First-principles data

r²SCAN+D3(BJ)-ATM gives ZnS in R3m a volume of 19.4 Å3/atom. When ZnS (16-layer polytype, P63mc) is measured, the volume is 19.78 Å³/atom (diffraction).
r2SCAN gives half-Heusler TaIrGe (+1% isotropic strain within the (110) plane) a lowest optical-branch frequency at the BZ center (negative for an imaginary mode) of 174.2 cm⁻¹, a mean electronic dielectric constant ε_∞ of 16.60 and a long-wavelength index of refraction (isotropic average) of 4.074.
HSE06+D3(BJ) predicts that As2S3 in Pnma has a calculated minimum direct band gap of 1.879 eV. Experiment gives As2S3 (phase not stated) a smallest direct gap of 2.9 eV (single crystal, optical absorption and reflectivity).
SG4 predicts that PdCu3 in Cmcm (on the lattice of PdZn3) has a density of states within about 0.2 eV of the Fermi energy of 0.366 states/eV per atom.